First-principles data

1. PbTi<sub>3</sub>O<sub>7</sub> [P2<sub>1</sub>/m]: DFT-r2SCAN volume 12.2 Å³/atom
2. PdPt4Ni3 [I4/mmm]: DFT-PBEsol volume 13.4 Å³/atom
3. Ti<sub>2</sub>S [P6<sub>3</sub>/mmc]: mBEEF volume 15.9 Å³/atom; vs expt.: Ti2S (Pnnm): volume 14.72 Å³/atom (diffraction)
4. CoPt<sub>2</sub>Ni<sub>3</sub>Si<sub>6</sub> [P4mm], uniaxially strained by +0.5% along [110]: DFT-r2SCAN volume 12.5 Å³/atom
5. Pu [Fddd], biaxially strained by +3.6% in the (010) plane: HISS (remark: doubtful: it relaxed to a cell whose proportions differ from the given one's by over 8%) volume 18.0 Å³/atom; vs expt.: unstrained Pu (P21/m): volume 20.04 Å³/atom (diffraction)
6. Cu3NiTe4 [P-43m]: SevenNet-l3i5 (machine-learned potential) volume 23.3 Å³/atom
7. PuGe [Pnma], biaxially strained by +1.5% in the (100) plane: DFT-PBEsol volume 22.4 Å³/atom
8. BaSn<sub>3</sub>O<sub>4</sub> [P-62c]: DFT-PBEsol volume 18.8 Å³/atom
9. ZrTi<sub>3</sub>B<sub>2</sub> [P-1]: PET-OMat-S (machine-learned potential) volume 14.0 Å³/atom
10. Hf<sub>2</sub>TiTe<sub>6</sub> [C2/m], biaxially strained by -1% in the (100) plane: r2SCAN+D3(BJ) volume 30.1 Å³/atom
11. SrSnO<sub>3</sub> [Imma], at a pressure of 2.5 GPa: DFT-r2SCAN volume 13.1 Å³/atom; vs expt.: SrSnO3 (Pnma) at ambient pressure: volume 13.07 Å³/atom (diffraction)
12. Co<sub>2</sub>Rh<sub>3</sub>Pt<sub>2</sub> [C2/m]: PET-OMat-S (machine-learned potential) volume 13.7 Å³/atom
13. CuIn<sub>4</sub>Sb<sub>4</sub>S [R3m]: PET-OMat-S (machine-learned potential) volume 32.5 Å³/atom
14. GeBi<sub>2</sub>S<sub>4</sub> [I-4m2]: DFT-PBEsol volume 24.0 Å³/atom
15. LaZn<sub>2</sub>SbAs [P4/nmm]: r2SCAN+SOC volume 22.7 Å³/atom
16. spinel CuRh<sub>2</sub>S<sub>4</sub>: DFT-PBEsol volume 16.4 Å³/atom; vs expt.: volume 16.76 Å³/atom (diffraction)
17. Ni<sub>2</sub>CuGa [P4/mmm]: PET-OMat-S (machine-learned potential) volume 11.7 Å³/atom
18. TiSn2O6 [P-31m], P-31m order with 33% unlike pairs: DFT-r2SCAN volume 11.4 Å³/atom
19. ZnSiSbAs [I2<sub>1</sub>2<sub>1</sub>2<sub>1</sub>]: PET-MAD-S 1.6 (machine-learned potential) volume 24.4 Å³/atom
20. ZnPb<sub>4</sub>S<sub>4</sub>Se [P1]: DFT-r2SCAN volume 26.2 Å³/atom
21. Zr<sub>2</sub>Co<sub>2</sub>Sn [P4/mbm]: DFT-PBEsol volume 16.4 Å³/atom
22. PdSe2 [Pa-3], at 4 GPa: DFT-PBEsol volume 18.7 Å³/atom; vs expt.: PdSe2 (Pbca) at ambient pressure: volume 21.20 Å³/atom (diffraction)
23. GaSe [F-43m]: r2SCAN-L volume 28.7 Å³/atom; vs expt.: GaSe (P63/mmc): volume 24.13 Å³/atom (diffraction)
24. Hf4CN3 [C2/c]: DFT-r2SCAN volume 11.7 Å³/atom
25. YbFe2O4 [C2/m]: DFT-r2SCAN volume 12.0 Å³/atom; vs expt.: YbFe2O4 (R-3m): volume 12.33 Å³/atom (diffraction)
26. LaYCu<sub>2</sub>O<sub>4</sub> [P-3m1]: DFT (LDA) volume 16.0 Å³/atom
27. NbSiSe [P4/nmm]: r2SCAN+D3(BJ) volume 18.2 Å³/atom
28. LaO2 [P42/mnm]: WC volume 16.2 Å³/atom
29. LiFeHfZrO<sub>6</sub> [R3]: DFT-HSE06 volume 11.4 Å³/atom
30. In<sub>2</sub>Ga<sub>2</sub>AlSb<sub>5</sub> [C222<sub>1</sub>], biaxially strained by -0.5% in the (001) plane: DFT-PBEsol volume 30.9 Å³/atom
31. BaSrGa<sub>2</sub>F<sub>10</sub> [Imm2]: DFT-r2SCAN (remark: doubtful) volume 15.7 Å³/atom
32. Na<sub>2</sub>SnCl<sub>6</sub> [Fm-3m]: MACE-MPA-0 (machine-learned potential) volume 27.7 Å³/atom